Computed values

Compound & Space group & System & measured & Functional & Result \\
\hline
tetragonal Ti$_3$Ru$_2$Cu & P4/mmm, tetragonal & Mn at the Cu position (Mn$_{\mathrm{Cu}}$), 1 in 4 & - & r²SCAN & lattice parameter a 3.060 Å; lattice constant c 9.127 Å; average distance from the impurity site to the 8 nearest atoms 2.611 Å; per-atom volume change ΔV/V$_0$ -0.857 % \\
monoclinic In$_2$Al$_5$P$_4$Sb$_3$ & Cm, monoclinic & Sn at the In position (Sn$_{\mathrm{In}}$) (next to 4 P), 25% Sn & - & r²SCAN & lattice parameter a 13.91 Å; cell length b 4.164 Å; lattice constant c 12.46 Å; average distance from the impurity site to the 4 nearest atoms 2.678 Å; per-atom volume change ΔV/V$_0$ 0.767 % \\
tetragonal ScNi$_2$Ag & P4/mmm, tetragonal & - & - & r²SCAN & lattice parameter a 3.972 Å; lattice constant c 3.577 Å \\
Ag2HgGeS3Te & Cm & - & - & HSE & lattice parameter a 8.335 Å; cell length b 8.087 Å; lattice constant c 7.242 Å; volumetric mass density 5.845 g/cc; mean nearest-neighbour (NN) spacing 2.404 Å; conventional unit cell angle β 123.9 deg \\
tetragonal Ti$_2$ZnSn & I4/mmm, tetragonal & Zr at the Ti position (Zr$_{\mathrm{Ti}}$), 1 in 18 & - & r²SCAN & lattice parameter a 4.068 Å; lattice constant c 8.315 Å; average distance from the impurity site to the 12 nearest atoms 2.941 Å; per-atom volume change ΔV/V$_0$ 1.105 % \\
monoclinic InTaO$_4$ & - & Ge at the Ta position (Ge$_{\mathrm{Ta}}$), 1 in 4 & - & r²SCAN & lattice parameter a 4.798 Å; cell length b 5.760 Å; lattice constant c 5.152 Å; average distance from the impurity site to the 6 nearest atoms 1.909 Å; per-atom volume change ΔV/V$_0$ -1.901 % \\
Zr6InAl & Pm-3 & - & - & GGA-PBEsol & lattice parameter a 5.527 Å \\
tetragonal GeP & I4mm & - & a = 3.544, c = 5.581 Å (powder, X-ray diffraction) & r²SCAN & lattice parameter a 3.535 Å; lattice constant c 5.723 Å \\